Calculated properties

We ran DFT-HSE06 on ordered Cs₁.₅K₀.₅InBr₃ in C2/m and found that its theoretical band gap is 3.70 eV.
We ran DFT-HSE06 on ordered In₀.₅Al₀.₅BO₃ in R3̄ and found that its theoretical band gap is 6.00 eV.
We ran DFT-HSE06 on Na2AgHgF8 in P-1 and found that its theoretical band gap is 2.25 eV.
We ran DFT-HSE06 on AuScSnSe₃ (gold scandium tin selenide) in Pnma and found that its theoretical band gap is 0.28 eV.
We ran DFT-r2SCAN on Ca2AgZn5 in Cmcm and found that its theoretical band gap is 0.00 eV.
We ran DFT-HSE06 on Rb2UI2Cl4 in I4/mmm and found that its theoretical band gap is 3.13 eV.
When CaAtF in P4/nmm is calculated with r2SCAN+rVV10, the theoretical band gap is 3.71 eV.
When RbO₄ in Cmce is calculated with DFT-HSE06, the theoretical band gap is 0.00 eV.
When ordered SrSe₀.₂₅S₀.₇₅ in C2/m is calculated with DFT-HSE06, the theoretical band gap is 3.27 eV.
When BaPb₂Te₃ (barium lead telluride) in Immm is calculated with DFT-HSE06, the theoretical band gap is 1.81 eV.
When K₂Al₂O₉P₂ in P1̄ is calculated with DFT-r2SCAN, the theoretical band gap is 5.57 eV.
We ran DFT-HSE06 on Rb4CaCd3Cl12 in Im-3m and found that its theoretical band gap is 4.17 eV.
When Na₂UPu₂Se₆ (sodium uranium plutonium selenide) in C2/m is calculated with r2SCAN+rVV10, the theoretical band gap is 0.33 eV.
When PbAtBr₂ in C2/m is calculated with DFT-HSE06, the theoretical band gap is 2.10 eV.
When Li4TlSbO6 in C2/m is calculated with DFT-r2SCAN, the theoretical band gap is 1.93 eV.
We ran DFT-r2SCAN on EuCu2Ga3 in P6/mmm and found that its theoretical band gap is 0.00 eV.
When MnSnVSe3 in Cmcm is calculated with DFT-r2SCAN, the theoretical band gap is 0.00 eV.
We ran DFT-HSE06 on PbBa₂B₂S₆ in C2/m and found that its theoretical band gap is 1.98 eV.
When the La-Ni-Sn compound La₃NiSn₂ in Pnma is calculated with DFT-r2SCAN, the theoretical band gap is 0.00 eV.
When In₁₄Sn₅S₂₆ (indium tin sulfide) in Cm is calculated with DFT-r2SCAN, the theoretical band gap is 0.89 eV.
When V₃SeCl₇ in Cm is calculated with r2SCAN+U+rVV10, the theoretical band gap is 1.08 eV.
We ran DFT-HSE06 on Co₂FeGe (cobalt iron germanide) in P4/mmm and found that its theoretical band gap is 0.00 eV.
When ordered Mg₀.₄Cd₀.₆Se in I4̄m2 is calculated with DFT-HSE06, the theoretical band gap is 2.25 eV.
We ran DFT-HSE06 on PdRh₂Se₄ (palladium rhodium selenide) in Fd3̄m and found that its theoretical band gap is 0.00 eV.
We ran DFT-HSE06 on CrHgAsO₆ in P312 and found that its theoretical band gap is 1.05 eV.
When PbSb2O6-type SrSb₂O₆ is calculated with DFT-HSE06, the theoretical band gap is 4.83 eV. Experimentally, it has a band gap of 5.0 eV (powder, optical).
When KTl4F5 in I4/m is calculated with DFT-HSE06, the theoretical band gap is 3.92 eV.
We ran DFT-r2SCAN on Rb₄PuF₁₀ (rubidium plutonium fluoride) in P4/m and found that its theoretical band gap is 1.29 eV.
We ran DFT-r2SCAN on the Zr-Nb-Zn compound Zr₆NbZn₅ in Immm and found that its theoretical band gap is 0.00 eV.
When C₁₄H₁₀CdN₁₂S₂ in C2/c is calculated with DFT-HSE06, the theoretical band gap is 3.71 eV.
When sulvanite-type TaCu₃Se₄ in P4̄3m is calculated with DFT-HSE06, the theoretical band gap is 2.47 eV. Experiment gives it a band gap of 2.36 eV (powder, optical measurement).
When MnCl₄ (manganese chloride) in P2/c is calculated with r2SCAN+U+rVV10, the theoretical band gap is 0.71 eV.